Within PW91, trigonal CO2 (carbon dioxide) (P3_221) is found to have a ΔHf of -0.76 eV atom⁻¹.
cubic lead zirconium oxide was studied in MACE-MPA-0 (machine-learned potential) (remark: without LO-TO splitting), where its highest phonon wavenumber at q = 0 (without LO–TO splitting) equals 522 cm⁻¹.
In experiments on CdSiO3 (P21/c), the band gap is 5.1 eV (powder, 10 K, synchrotron UV-VUV luminescence excitation edge). Within PBEsol, CdSiO3 (C2/m) is found to have a calculated direct band gap of 2.029 eV.
orthorhombic Na2LiVO3 (Pnnm) was studied in PBE+U, where its ΔHf equals -1.95 eV atom⁻¹.
CdHgTe2 (P4/mmm) was studied in MACE-MPA-0 (machine-learned potential), where its volume equals 29.4 A^3/atom.
Within PBE+D3(BJ), CuBi2 (I4/mmm) (on the lattice of CuIn2) is found to have a lowest q = 0 optical phonon frequency ν_opt (minus sign if imaginary) of 16.33 cm⁻¹.
In the lab, unstrained SnO2 (P42/mnm) shows a volume of 11.92 Å³/atom (diffraction). rutile stannic oxide (P4_2/mnm) (+2% (110) biaxial strain) was studied in PBEsol, where its volume equals 12.5 A^3/atom.
Within rSCAN, TiRuTe (F-43m) (+3% biaxial strain in the (111) plane) is found to have a hole effective mass (harmonic mean over directions) of 0.517 m_e, an E(ε) − E(0) of 23.77 meV atom⁻¹ and a mean in-plane stress σ∥ (positive = tensile) of 6.395 GPa.
tetragonal Mg2Ni (I4/mcm) (at 20 GPa) was studied in PBEsol (remark: doubtful: it includes the strain energy of another functional's geometry), where its ΔH relative to P6222 equals 8.17 meV atom⁻¹.
Within PET-OMat-S (machine-learned potential), monoclinic SnGeSi10 (Cm) is found to have a ΔHf of 0.05 eV atom⁻¹.
Within PBE+D3(BJ), trigonal SnPtS4 (P3m1) is found to have a ΔHf of -0.48 eV atom⁻¹.
Within rev-vdW-DF2, orthorhombic TiMo2WTe8 (Pmm2) is found to have a unit-cell parameter a of 3.567 angstrom, a lattice parameter b of 13.83 angstrom, a c of 6.221 angstrom, a volumetric mass density of 7.813 g/cm3, an average distance from each atom to its closest neighbor of 2.739 angstrom and a d_min(W–first shell) of 2.737 angstrom.
Within PBE, monoclinic GeCSi6 (Pm) is found to have a unit-cell parameter a of 6.101 angstrom, a lattice parameter b of 3.663 angstrom, a c of 6.443 angstrom, a volumetric mass density of 2.920 g/cm3, an average distance from each atom to its closest neighbor of 2.164 angstrom and an angle β between the conventional lattice vectors a and c of 90.45 °.
Within MACE-MPA-0 (machine-learned potential), monoclinic Zr4AgCu (C2/m) (+2.25% (010) biaxial strain) is found to have an E(ε) − E(0) of 9.711 meV atom⁻¹ and a mean in-plane stress σ∥ (positive = tensile) of 3.305 GPa.
trigonal SnPtTe4 (P3m1) was studied in r2SCAN+D3(BJ), where its ΔHf equals -0.28 eV atom⁻¹.
Within LDA, orthorhombic NiS (nickel monosulfide) (Cmc2_1) is found to have a near-Fermi-level density of states (DOS, window half-width ≈ 0.4 eV) of 0.953 states/eV per atom.
Within r2SCAN, trigonal GaAlNP (P3m1) (-0.8% (0001) biaxial strain) is found to have a lowest q = 0 optical phonon frequency ν_opt (minus sign if imaginary) of 79.59 cm⁻¹.
rhombohedral Cd2GeSiO6 (R3) was studied in MACE-MPA-0 (machine-learned potential), where its volume equals 11.3 A^3/atom.
Experimentally, NaWO3 (Pm-3m) has a volume of 11.50 Å³/atom (diffraction). Within r2SCAN, cubic NaWO3 is found to have a volume of 11.7 A^3/atom.
Within revPBE, cubic La2ScGaO6 (Fm-3m) is found to have a calculated direct band gap of 3.276 eV.
Within PBEsol, Cd3ZnTe2Se2 (Amm2) (-3.6% uniaxial strain along [001], other dimensions held) is found to have a conduction-band effective mass of 0.06 m_e.
orthorhombic In3AlAs3Bi (Amm2) was studied in PW91, where its lowest q = 0 optical phonon frequency ν_opt (minus sign if imaginary) equals 18.54 cm⁻¹.
tetragonal BaSrRuO4 (I4mm) (ε_biax = +2% in the (001) plane, all other strains zero) was studied in PBE, where its near-Fermi-level density of states (DOS, window half-width ≈ 0.2 eV) equals 0.680 states/eV per atom, its E(ε) − E(0) equals 11.10 meV atom⁻¹ and its mean in-plane stress σ∥ (positive = tensile) equals 5.479 GPa.
rocksalt zirconium mononitride was studied in PBE (remark: doubtful), where its average electron speed at the Fermi level equals 9.993 10⁵ m/s.
orthorhombic TiNiGe (Pnma) was studied in vdW-DF-cx, where its volume equals 13.8 A^3/atom.
Within LDA, orthorhombic BPO4 (boron phosphate) (I222) (-1.5% [100] uniaxial strain) is found to have a conduction-band effective mass of 0.66 m_e.
Ag3Mg5 (Amm2) was studied in PBE (remark: doubtful), where its near-Fermi-level density of states (DOS, window half-width ≈ 0.2 eV) equals 0.277 states/eV per atom.
Within rVV10, B2 RuGa (Pm-3m) is found to have a near-Fermi-level density of states (DOS, window half-width ≈ 0.2 eV) of 0.984 states/eV per atom and an average electron speed at the Fermi level of 4.441 10⁵ m/s.
monoclinic ZrBr4 (zirconium tetrabromide) (P2/c) (+3% (001) biaxial strain) was studied in r2SCAN+D3(BJ), where its calculated VBM–CBM gap equals 3.19 eV.
Within PBE+D4, w-boron nitride (P6_3mc) (-1.2% (0001) biaxial strain) is found to have an E(ε) − E(0) of 6.134 meV atom⁻¹ and a mean in-plane stress σ∥ (positive = tensile) of -13.79 GPa.
monoclinic CoPt3Ge2Si2 (Pm) was studied in MACE-MPA-0 (machine-learned potential), where its volume equals 15.1 A^3/atom.
rhombohedral CdHgSTe (R3m) was studied in PBEsol+D3, where its volume equals 28.1 A^3/atom.